Calculated properties

According to rVV10, neutral V$_\text{As}$ (site 4 of 4) in triclinic As$_2$OS$_2$ (space group P1) (30-atom simulation cell, with respect to the elemental phases) has a defect formation enthalpy ΔH$_f$ of 1.68 eV.
At the r2SCAN-L level, the (10-11) face of rhombohedral Au$_2$AgSn$_4$ (space group R-3m) (11.6 Å thick) (remark: doubtful: it includes the strain energy of another functional's geometry) shows a surface energy per unit area of 0.45 J/m^2.
At the HSEsol level, the (110) surface of Ir3Ga2Al (space group P4/mmm) (8.5 Å film) (remark: doubtful) shows an average DOS within approximately ±0.2 eV of the Fermi level of 0.353 states/eV per atom.
At the DFT (r2SCAN) level, monoclinic ordered MgS$_{0.2}$Te$_{0.2}$Se$_{0.6}$ (space group Cm) shows an average electron effective mass of 0.22 m0.
According to hybrid DFT (HSE06), the (100) surface of MoRh4Pt4 (space group I4/mmm) (8.2 Å film) has a calculated bandgap of 0.00 eV.
At the DFT (r2SCAN) level, neutral V$_\text{Ru}$ (next to 1 Ag, 9 Al and 4 Ru) in orthorhombic Ru$_2$NiAgAl$_6$ (space group Amm2) (periodic cell with 30 atoms) shows an average DOS within approximately ±0.4 eV of the Fermi level of 0.247 states/eV per atom.
At the r2SCAN+rVV10 level, Ir$_\text{Fe}$ in rhombohedral LiLa$_2$FeO$_6$ (space group R-3) (site fraction 1/4) (remark: not the ground state) shows a total spin magnetic moment of the cell of 11 μB and a maximum atom-resolved spin moment of 2.412 μB.
According to hybrid DFT (HSE06), the (111) surface of Rh6Al2B (space group Fm-3m) (4.5 Å film) has a calculated bandgap of 0.00 eV.
According to r2SCAN+rVV10, the (100) surface of ScTaCo2Bi2 (space group Pmn21) (6.4 Å film) has a conduction band minimum below the vacuum level of 4.11 eV.
At the DFT (r2SCAN) level, Pt$_\text{Ag}$ (4-fold site) in orthorhombic LaAg$_2$Al$_2$ (space group Cmme) (site fraction 1/12) shows a cell length a of 6.268 Å, a b of 6.322 Å, a unit-cell parameter c of 10.71 Å, a ⟨d$_{NN}$⟩ (dopant site, 4-fold coordination) of 2.507 Å and a ΔV$_{atom}$/V$_{atom}$ of -0.667 %.
According to DSH, YSc3Al4N8 (space group Cm) has a calculated max. energy gap near E$_F$ of 2.369 eV and a calculated highest occupied to lowest unoccupied eigenvalue gap of 2.369 eV.
When CuRh2O4 (I41/amd) is measured, the ordered moment is 0.56 μB (for Cu, reduced by quantum fluctuations, at 4 K, by neutron diffraction, on a powder). At the N12 level, cubic CuRh$_2$O$_4$ shows an average DOS within approximately ±0.4 eV of the Fermi level of 0.911 states/eV per atom, a near-E$_F$ spin polarization of -18.58 % and a maximum atom-resolved spin moment of 0.220 μB.
According to SevenNet-l3i5 (machine-learned potential), orthorhombic Ta$_5$Cr (space group Cmmm) has a volume per atom of 17.5 Å³ per atom.
According to DFT (r2SCAN), the (010) face of orthorhombic Sn$_3$Si$_6$C (space group Imm2) (5.9 Å thick) has an average DOS within approximately ±0.2 eV of the Fermi level of 0.279 states/eV per atom.
At the LAK level, cubic Cr$_3$Ge (space group Pm-3n) shows an average DOS within approximately ±0.4 eV of the Fermi level of 0.744 states/eV per atom.
According to AM05, the (100) face of orthorhombic Nb$_5$Bi (space group Cmmm) (4.6 Å thick) (remark: doubtful: it includes the strain energy of another functional's geometry) has a surface energy per unit area of 1.86 J/m^2.
At the DFT-PBEsol level, Ru substituting for Si in B20 NiSi (space group P213) (1 in 16) shows an average DOS within approximately ±0.4 eV of the Fermi level of 0.371 states/eV per atom.
According to rev-vdW-DF2, neutral V$_\text{Sn}$ (site 2 of 2) in triclinic TiSn$_2$PtSe$_8$ (space group P1) (24-atom simulation cell, with respect to the elemental phases) (remark: doubtful: it includes the strain energy of another functional's geometry) has a defect formation enthalpy ΔH$_f$ of 2.09 eV.
According to DFT (r2SCAN), neutral V$_\text{Sr}$ in cubic double perovskite Sr$_2$GaTaO$_6$ (periodic cell with 40 atoms) has a mean outward NN displacement Δr around the defect of 0.084 Å and a maximum atomic displacement in the host lattice of 0.084 Å.
According to hybrid DFT (HSE06), Sr$_\text{K}$ in monoclinic K$_4$AuCuAs$_2$ (space group C2/m) (site fraction 1/16) has a calculated max. energy gap near E$_F$ of 1.492 eV and a calculated highest occupied to lowest unoccupied eigenvalue gap of 0.000 eV.
According to HISS, neutral Ga$_\text{Rh}$ in rhombohedral Sc$_4$RhZnGa$_2$ (space group R-3m) (periodic cell with 32 atoms) has an average DOS within approximately ±0.4 eV of the Fermi level of 0.342 states/eV per atom.
According to WC, rhombohedral NaAl$_2$TaO$_6$ (space group R-3) has a calculated bandgap of 4.45 eV.
At the r2SCAN+SOC level, the (110) surface of SrRh2SiGe (space group P4/nmm) (8.5 Å film) shows a work function Φ of 3.66 eV.
At the DFT (LDA) level, the (110) face of tetragonal YScAgCu (space group P4mm) (11.9 Å thick) (remark: doubtful: it includes the strain energy of another functional's geometry) shows a surface energy per unit area of 1.27 J/m^2.
At the hybrid DFT (HSE06) level, triclinic TiV$_7$O$_{16}$ (space group P1) (remark: doubtful: it includes the strain energy of another functional's geometry) shows an alloy formation enthalpy from the Pbca parent compounds TiO$_2$ and VO$_2$ of 2.988 meV/atom.
According to SCAN+rVV10, neutral V$_\text{Ru}$ in tetragonal Zr$_2$RuGa$_8$ (space group P4/mmm) (periodic cell with 44 atoms) has an average DOS within approximately ±0.4 eV of the Fermi level of 0.362 states/eV per atom.
At the DFT (LDA) level, the (11-20) face of beta-USi$_2$ (8.0 Å thick) shows an average DOS within approximately ±0.2 eV of the Fermi level of 2.223 states/eV per atom, a near-E$_F$ spin polarization of 54.62 % and a maximum atom-resolved spin moment of 1.538 μB.
At the hybrid DFT (HSE06) level, neutral O$_\text{i}$ in hexagonal Au$_5$Cu (space group P-62m) (periodic cell with 36 atoms) (remark: doubtful) shows an average DOS within approximately ±0.4 eV of the Fermi level of 0.276 states/eV per atom.
According to optB88-vdW, neutral V$_\text{Ge}$ (next to 6 Pt and 1 Ru) in orthorhombic RuPt$_4$NiGe$_4$ (space group Amm2) (periodic cell with 30 atoms) has an average DOS within approximately ±0.4 eV of the Fermi level of 0.520 states/eV per atom.
At the DFT-PBEsol level, trigonal Mg$_7$In$_2$ (space group P-31m) (remark: without LO-TO splitting) shows a top zone-centre optical mode of 224 cm-1.
According to PET-OMat-S (machine-learned potential), V2Mn3CoSi2 (space group R3m) has an elastic stiffness c44 of 128.0 GPa, a Poisson's ratio (Hill) of 0.258, a polycrystalline longitudinal elastic wave velocity v$_l$ of 7.566 km s⁻¹, a polycrystalline shear wave velocity of 4.321 km s⁻¹ and an elastic Debye temperature θ$_D$ of 638.2 K.
At the hybrid DFT (HSE06) level, tetragonal Cr$_2$Rh$_3$Zn (space group P4/mmm) (remark: doubtful: it includes the strain energy of another functional's geometry) shows a ΔE$_f$ of -0.24 eV/atom.